Calculated properties

[DFT-PBE] AuSn₂ (space group I4/mmm), under biaxial strain of -3.6% in the (001) plane: strain energy Es = 16.28 meV per atom, avg. in-plane stress (+ = tension) = -2.695 GPa
[PET-OMat-S (machine-learned potential)] SnSiGe2 (space group R3m): lowest optical phonon frequency at Γ (imaginary shown as negative) = 52.27 cm⁻¹
[MACE-MPA-0 (machine-learned potential)] La3Al (space group Pm-3m), on the lattice of La3In: B0 = 31 GPa
[LDA (VWN)] strontium hafnate (space group Imma), ε_[100] = +1%, uniaxial: calculated minimum direct band gap = 3.937 eV; vs experiment: SrHfO3 (Pnma): band gap = 6.1 eV (film, spectroscopic ellipsometry)
[SevenNet-0+D3(BJ) (machine-learned potential)] Cu₂GaAlO₄ (space group C2/m): lowest optical phonon frequency at Γ (imaginary shown as negative) = 83.12 cm⁻¹
[DFT-r2SCAN] zinc blende boron phosphide (space group F4̄3m): atomic volume = 12 A^3/atom; vs experiment: volume = 11.68 Å³/atom (diffraction)
[DFT-PBE] CaSrZr₂O₆ (space group Pmm2): crystallographic density Dx = 4.623 g/cm³, average distance from each atom to its closest neighbor = 2.135 angstrom, a-axis lattice constant = 4.121 angstrom, b = 8.245 angstrom, cell length c = 4.294 angstrom, mean Zr-site bond distance (CN = 6) = 2.106 angstrom
[DFT-r2SCAN] tungsten disulfide, atomically thin sheet, under an in-plane biaxial strain of +1.6%: average distance from each atom to its closest neighbor = 2.422 angstrom, out-of-plane distance between the outermost atoms = 3.086 angstrom, shortest bond length from W to its first coordination sphere = 2.422 angstrom, first-shell W bond distance (max.) = 2.422 angstrom